Calculated properties

formula, space group, system, functional, result, experiment
CaBaZr2O6, Amm2, -, rigid-ion Morse (force field), elastic Debye temperature 572.8 K, -
Sn₂NCl, R3̄m, -, LDA, elastic Debye temperature 229.4 K, -
HfSi₇C₈, Pm, -, PBEsol, elastic Debye temperature 789.5 K, -
Be₃MgS₃Se, R3m, -, PBEsol, elastic Debye temperature 472.4 K, -
ordered BeS₀.₈Se₀.₂, I4̄m2, -, PBEsol, elastic Debye temperature 633.6 K, -
FePI, Pmn2₁, -, PBEsol, elastic Debye temperature 404.3 K; hole mass (harmonic mean over directions) 0.537 m_e, -
CdHgSe2, P-4m2, -, PBE, elastic Debye temperature 158.3 K, -
Li₇Pb₂ intermetallic, Cmmm, -, PBE, elastic Debye temperature 259.3 K, -
InGaAl2O6, R3, -, PBEsol, elastic Debye temperature 652.1 K, -
OsRuAs4, P2/m, -, PBE, elastic Debye temperature 439.3 K, -
CaCuO2, P4/mmm, -, WC, elastic Debye temperature 575.7 K, -
yttrium scandium indium nitride (Y₃Sc₂InN₆), P3m1, -, r2SCAN, elastic Debye temperature 633.3 K, -
lonsdaleite Si, -, -, vdW-DF-cx, elastic Debye temperature 607.2 K, "Si (Fd-3m): Debye temperature = 645 K (single crystal, 280 K)"
GaBP₂, P4̄m2, -, PBEsol, elastic Debye temperature 618.8 K, -
GaAl4As5, Cm, -, MACE-MPA-0 (machine-learned potential), elastic Debye temperature 347.7 K, -
WO3, Pm-3m, -, MACE-MPA-0 (machine-learned potential), elastic Debye temperature 559.1 K, "WO3 (phase not stated): Debye temperature = 380 K (1 to 55 K, calorimetric, heat capacity)"
vanadium nickel silicide (VNiSi), F4̄3m, in the unit cell of TaNiSi, PBEsol, elastic Debye temperature 472.9 K, -
C₂Si, P3m1, -, PBEsol, elastic Debye temperature 1263 K, -
orthorhombic InS, -, -, PBEsol, elastic Debye temperature 227.5 K, -
rock-salt NbN, -, -, PET-MAD-S 1.6 (machine-learned potential), elastic Debye temperature 456.6 K, "Debye temperature = 363 K (calorimetric, heat capacity)"
lithium zinc fluoride (LiZnF₃), Pnma, -, PBEsol, elastic Debye temperature 436.1 K, -
B₂PAs, P4̄m2, -, PBEsol+D3(BJ), elastic Debye temperature 830.7 K, -
rock-salt HgTe, Fm3̄m, R3̄m starting geometry, PET-OMat-S (machine-learned potential), elastic Debye temperature 153.8 K, "HgTe (F-43m): Debye temperature = 141 K (from elastic constants, from ultrasonic elastic constants)"
Li2TaNbO6, R-3, -, PBE, elastic Debye temperature 608.1 K, -
AlB2-type VB2, P6/mmm, -, r2SCAN, elastic Debye temperature 1165 K, Debye temperature = 880 K
ordered In₀.₈Al₀.₂P₀.₈As₀.₂, Imm2, -, GFN1-xTB (tight binding), elastic Debye temperature 259.5 K, -
iron cobalt lead carbide (Fe₃Co₃Pb₂C₂), P4̄m2, -, PET-OMat-S (machine-learned potential), elastic Debye temperature 351.9 K, -
thallium rubidium hydride (TlRbH₂), P4/mmm, -, r2SCAN, elastic Debye temperature 158.9 K, -
ordered Sn₀.₅Ge₁.₅SiN₄, Pm, -, SevenNet-0 (machine-learned potential), elastic Debye temperature 535.6 K, -
Ga4PAs2Sb, Pmm2, -, MACE-MPA-0 (machine-learned potential), elastic Debye temperature 294.4 K, -
ordered Ga₀.₂Al₀.₈P, Imm2, -, GFN1-xTB (tight binding), elastic Debye temperature 454.2 K, -
MgPb3, P-6m2, -, PBE, elastic Debye temperature 102.3 K, -